Computed values

PBE predicts that VPt3 [Pm-3m] has an atomic volume of 15.0 Å3/atom. In experiments on it, the volume is 14.59 Å³/atom (diffraction). r2SCAN gives neutral fluorine in an interstitial position in tetragonal HfZrTiGeO₈ [I4̄] (24-atom supercell, referenced to the pure elements) (remark: doubtful: it includes the strain energy of another functional's geometry) an energy of formation of 1.26 eV. PBEsol predicts that ZrHf5C6 [C2/m] has a formation enthalpy of -1.05 eV atom⁻¹. LDA gives an iron-for-gallium substitution (site 2 of 2) in trigonal InGa₂N₃ [P3m1] (1 of 8 replaced) a calculated HOMO-LUMO energy gap ΔEHL of 0.101 eV.